Calculated properties

When ordered Al0.5Ga0.5N in P3m1 is calculated with DFT-r2SCAN, the calculated direct band gap is 3.379 eV.
We ran DFT (LDA) on Zr3Sn3N8 in R-3m and found that its calculated Eg is 1.70 eV.
We ran GFN1-xTB (tight binding) on zinc-blende InAs in F-43m (+1.5% biaxial strain in the (110) plane) and found that its E_strain is 2.797 meV atom⁻¹ and its half-trace of the in-plane stress tensor (compression negative) is 1.082 GPa.
We ran DFT-r2SCAN on ReSnS2Te2 in Imm2 (under biaxial strain of +0.5% in the (100) plane) and found that its average volume per atom is 28.2 Å^3/atom.
We ran DFT-PBE on Sr2TiPbO6 in I4/m and found that its E_form is -2.38 eV atom⁻¹.
We ran DFT-PBEsol on Nb3Ru2Al7 in Fmmm and found that its average volume per atom is 15.3 Å^3/atom.
We ran HSE06@PBE on NaSbSeTe in R3m and found that its calculated Eg is 1.27 eV.
When LiBr (Fm-3m) is measured, the volume is 20.81 Å³/atom (diffraction). We ran DFT-PBEsol on B1 lithium bromide and found that its average volume per atom is 19.8 Å^3/atom.
When KNbO3 (potassium niobate) in Pm-3m is calculated with GW (G₀W₀@PBE), the calculated Eg is 2.59 eV.
We ran LAK on InAg3O2 in Cmme (remark: doubtful: it includes the strain energy of another functional's geometry) and found that its E_form is -0.40 eV atom⁻¹.
When MgGe2PbO5 in P3m1 (at 1.5 GPa) is calculated with rVV10, the average volume per atom is 14.5 Å^3/atom.
We ran PBE0@PBE on Zn3WN4 in Pmn21 (under biaxial strain of -1.2% in the (100) plane) and found that its calculated direct band gap is 4.950 eV.
In experiments on unstrained IrSi (Pnma), the volume is 13.99 Å³/atom (diffraction). We ran DFT (LDA) on IrSi (iridium monosilicide) in P213 (ε_[001] = +1%, uniaxial) and found that its average volume per atom is 13.1 Å^3/atom.
When GaAl6NAs6 in Imm2 is calculated with DFT-PBE, the hole conductivity effective mass (directional harmonic mean) is 0.215 m_e.
Experimentally, In2S3 (I41/amd) has a bulk modulus of 57 GPa (powder, 300 K, synchrotron X-ray diffraction in a diamond anvil cell). We ran PET-OMat-S (machine-learned potential) on epsilon-indium(III) sulfide and found that its B0 is 70 GPa.
We ran DFT-r2SCAN on KRbBi2F8 in P2/m (remark: doubtful: it includes the strain energy of another functional's geometry) and found that its E_form is -2.75 eV atom⁻¹.